Calculated properties

According to PBEsol, the Cd-Ga compound CdGa5 (space group P-6m2, hexagonal) has a ρ of 6.914 g/cm^3, an avg. NN distance rNN of 2.924 Å, an a-axis lattice constant of 2.924 Å, a lattice parameter c of 14.96 Å and a mean distance between the cadmium site and the 12 closest atoms of 3.036 Å.
According to PBE, TiTa (space group Cmmm) has a ρ of 10.74 g/cm^3, an avg. NN distance rNN of 2.842 Å, an a-axis lattice constant of 3.286 Å, a b-axis lattice constant of 4.642 Å, a lattice parameter c of 4.638 Å and a mean distance between the tantalum site and the 8 closest atoms of 2.843 Å.
According to PBE, Ta2AsP (space group Pmm2, orthorhombic) has a ρ of 11.57 g/cm^3 and an avg. NN distance rNN of 2.565 Å.
According to PBEsol, Pb2HfTiO6 (space group Amm2) has a ρ of 9.247 g/cm^3, an avg. NN distance rNN of 2.041 Å, an a-axis lattice constant of 4.018 Å, a b-axis lattice constant of 7.986 Å and a lattice parameter c of 8.246 Å.
According to rVV10, alpha-CoI2 (space group P-3m1) (remark: not the ground state) has a ρ of 5.650 g/cm^3, an avg. NN distance rNN of 2.803 Å, an a-axis lattice constant of 4.036 Å, a lattice parameter c of 6.515 Å and a mean distance between the iodine site and the 3 closest atoms of 2.803 Å. Measurements on CoI2 (P-3m1) find a density of 5.58 g/cm³ and a = 3.96 Å.
According to PBEsol, B1 lead telluride (-1% isotropic strain within the (001) plane) has a ρ of 8.475 g/cm^3, an avg. NN distance rNN of 3.190 Å, a shortest bond length from Te to its first coordination sphere of 3.190 Å, a distance from Te to its farthest first-shell neighbor of 3.224 Å and a perpendicular strain ε⊥ along the (001) normal of 0.071 %. Experiment gives unstrained PbTe (altaite, Fm-3m) a density of 8.16 g/cm³ (293 K).
According to PBE, GeHf2N4 (space group I-42d, tetragonal) has a ρ of 8.850 g/cm^3, an avg. NN distance rNN of 1.933 Å, an a-axis lattice constant of 7.395 Å, a lattice parameter c of 6.666 Å and a mean distance between the hafnium site and the 4 closest atoms of 2.131 Å.
According to PBEsol, ZrSiGe2 (space group R3m) has a ρ of 4.507 g/cm^3, an avg. NN distance rNN of 2.463 Å, an a-axis lattice constant of 3.952 Å, a lattice parameter c of 21.63 Å and a mean distance between the zirconium site and the 4 closest atoms of 2.639 Å.
According to PBEsol, LiZn7 (space group P-6m2) has a ρ of 6.909 g/cm^3, an avg. NN distance rNN of 2.667 Å, an a-axis lattice constant of 2.733 Å, a lattice parameter c of 17.27 Å and a mean distance between the zinc site and the 12 closest atoms of 2.703 Å.
According to rev-vdW-DF2, the tin zinc oxide SnZnO2 (space group P4/nmm, tetragonal) has a ρ of 5.936 g/cm^3, an avg. NN distance rNN of 2.079 Å, an a-axis lattice constant of 3.887 Å, a lattice parameter c of 8.003 Å and a mean distance between the zinc site and the 4 closest atoms of 2.020 Å.
According to PBEsol, the lanthanum silicide LaSi6 (space group P4/nbm, tetragonal) has a ρ of 4.140 g/cm^3, an avg. NN distance rNN of 2.569 Å, an a-axis lattice constant of 5.655 Å, a lattice parameter c of 7.712 Å and a d_avg (Si site to first-shell neighbours) of 2.546 Å.
At the PBE level, the Ni-Mo compound NiMo (space group P2/m, monoclinic) shows a ρ of 9.648 g/cm^3, an avg. NN distance rNN of 2.595 Å, an a-axis lattice constant of 4.699 Å, a b-axis lattice constant of 2.604 Å, a lattice parameter c of 8.782 Å and an interaxial angle β in the conventional cell of 97.83 °.
At the PBE level, the La-Os-Bi compound LaOs4Bi12 (space group Im-3, cubic) shows a ρ of 11.91 g/cm^3, an avg. NN distance rNN of 2.796 Å, an a-axis lattice constant of 9.832 Å and a mean distance between the bismuth site and the 4 closest atoms of 2.970 Å.
At the PBEsol level, palladium monosilicide (space group Pmmn, orthorhombic) shows a ρ of 7.997 g/cm^3, an avg. NN distance rNN of 2.461 Å, an a-axis lattice constant of 3.317 Å, a b-axis lattice constant of 3.365 Å, a lattice parameter c of 5.003 Å and a mean distance between the palladium site and the 10 closest atoms of 2.664 Å. Experiment gives PdSi (MnP type, Pnma) a density of 7.693 g/cm³ (X-ray density).
According to PBEsol, alpha-cristobalite GeO2 (space group P41212) has a ρ of 3.898 g/cm^3, an avg. NN distance rNN of 1.753 Å, an a-axis lattice constant of 4.981 Å, a lattice parameter c of 7.185 Å and a mean distance between the germanium site and the 4 closest atoms of 1.754 Å. When it is measured, a = 4.99, c = 7.06 Å (α-cristobalite type). When GeO2 (phase not stated) is measured, the density is 4.228 g/cm³ (298 K).
At the PBE level, gold (space group I4/mmm, tetragonal) shows a ρ of 18.22 g/cm^3, an avg. NN distance rNN of 2.927 Å, an a-axis lattice constant of 2.963 Å, a lattice parameter c of 4.090 Å and a mean distance between the gold site and the 12 closest atoms of 2.939 Å. In the lab, Au (Fm-3m) shows a density of 19.3 g/cm³ (pure).